First-principles data

Al1 C1 Cr1 Ta1 (P63mc, hexagonal) by MACE-MPA-0 (machine-learned potential) -> formation energy -0.37 eV/atom
S1 Se3 Sn2, sheet by PET-OMAD-S (machine-learned potential) -> formation energy -0.35 eV/atom
B1 F4 In1 S1 (F-43m, cubic) by GGA-PBEsol -> formation energy -1.87 eV/atom
Al6 Lu1 O12 Y1 (P1, triclinic) by GGA-PBE -> formation energy -3.02 eV/atom
Ba1 O6 Sr1 Zr2 (Pmm2, orthorhombic) by SCAN (remark: doubtful: it includes the strain energy of another functional's geometry) -> formation energy -3.66 eV/atom
γ-Si3N4 (Fd-3m) by GGA-PBEsol -> formation energy -1.10 eV/atom; vs experiment: formation enthalpy -776 kJ/mol (powder, oxide melt drop solution calorimetry)
O4 Ti1 Zr1 (P-4m2, tetragonal) by GGA-PBEsol -> formation energy -3.22 eV/atom; vs experiment: O4 Ti1 Zr1 (alloy, Pbcn): formation enthalpy -2024 kJ/mol, or -3.497 eV/atom (298 K, oxide-melt solution calorimetry)
Co4AlGe3 (R3) by MACE-MPA-0 (machine-learned potential) -> formation energy -0.31 eV/atom